1. PbGe2C (space group No. 187): PBE lattice constant a 3.929 Å, lattice constant c 13.00 Å, crystal density 6.965 g/cc, mean distance to the closest neighbouring atom 2.204 Å, min. internuclear distance 1.979 Å
2. CuPt-ordered InGaAs2 (space group R3m), (11-20) surface, 6.2 Å film: PBE calculated band gap 0.50 eV [measured: Ga0.5In0.5As (alloy, F-43m): band gap = 0.72 eV (polycrystal, 300 K, direct, n = 5e16 to 2.5e18 cm-3, photoconductivity)]
3. NiSnO2Cl2 (space group No. 25): LDA V/N 16.0 Å³ per atom
4. W2MoSiGe5 (space group No. 5): PW91 mixing energy relative to W2MoSi6 and W2MoGe6 in the C222 structure 18.74 meV/atom
5. PtPd2 (space group No. 164), Ni on the Pd site (next to 12 Pd), 1 in 16: r²SCAN+rVV10 (remark: doubtful) DOS near EF (about ±0.4 eV) 1.250 states/eV per atom, spin polarization P close to the Fermi level -28.17 %
6. Bi3SbSe3Te3, 2D form: PBEsol lattice constant a 4.200 Å, lattice parameter b 7.288 Å, vertical height h between the lowest and highest atoms 7.440 Å
7. cuprite-type argentous oxide: r2SCAN V/N 17.9 Å³ per atom [measured: volume = 17.98 Å³/atom (diffraction)]
8. AlBN2 (space group No. 26), (010) face, 10.1 Å film: r2SCAN valence band maximum below the vacuum level 5.40 eV
9. Mg2Sn3O8 (space group No. 186): PBE calculated width of the largest electronic gap close to EF 1.956 eV, calculated ε(lowest unoccupied) − ε(highest occupied) 1.956 eV
10. HfAlN (space group No. 31), C on the N site, 12.5% C: r2SCAN DOS near EF (about ±0.4 eV) 0.166 states/eV per atom
11. Sc2InGaO6 (space group No. 146), neutral antisite In on the Sc sublattice (site 1 of 2), 40-atom cell: PBEsol calculated width of the largest electronic gap close to EF 3.107 eV, calculated ε(lowest unoccupied) − ε(highest occupied) 3.107 eV
12. PtNiAl2 (space group No. 139), Ga on the Pt site, 1 in 8: r²SCAN+SOC DOS near EF (about ±0.4 eV) 0.343 states/eV per atom
13. MgIn3 (space group I4/mmm), (100) surface, 11.5 Å film: r2SCAN vacuum work function 4.09 eV
14. Ba2Sr2MoRuO8 (space group No. 38), neutral Ba vacancy defect (site 1 of 2), 28-atom cell: PBE calculated width of the largest electronic gap close to EF 0.265 eV, calculated ε(lowest unoccupied) − ε(highest occupied) 0.000 eV
15. SrLi4CTe (space group No. 160), (11-20) face, 6.4 Å film: LDA (remark: doubtful: the cells may differ in a second way, such as a distortion that only some of them made, so their differences needn't come from the stated change) electron affinity χ 2.40 eV
16. cobalt disilicide, film, in (111) orientation,, about 9 Å thick: PBEsol lattice constant a 3.754 Å, mean distance to the closest neighbouring atom 2.288 Å, vertical height h between the lowest and highest atoms 7.608 Å
17. Ge3C (space group No. 186), (11-20) face, 3.7 Å film: PBE electron affinity χ 3.93 eV
18. Mo3InSe3 (space group P63/m), Ga substituting for In, 1 in 4: LDA calculated ε(lowest unoccupied) − ε(highest occupied) 0.000 eV
19. SnSi5 (space group No. 44), (010) face, 5.9 Å film, hydrogen-capped: WC electron affinity χ 3.13 eV
20. boron arsenide (space group No. 194), 2D form, 2 layers: rVV10 cleavage energy Ecl 0.37 J m-2
21. Y2Sc3N5 (space group No. 12), neutral antisite N on the Sc sublattice (site 2 of 2), 30-atom cell: HSE06 calculated width of the largest electronic gap close to EF 1.222 eV, calculated ε(lowest unoccupied) − ε(highest occupied) 1.222 eV
22. AgPd2AuSn2 (space group No. 164), (10-10) face, 16.1 Å film: r2SCAN calculated band gap 0.00 eV
23. sodium thioarsenate (space group No. 114), (001) face, 14.4 Å film: PBEsol calculated band gap 1.68 eV
24. CuAl4, (001) film, about 12 Å thick ({311} on the underlying cubic axes), with In for the outermost Al: PBE vacuum work function 3.95 eV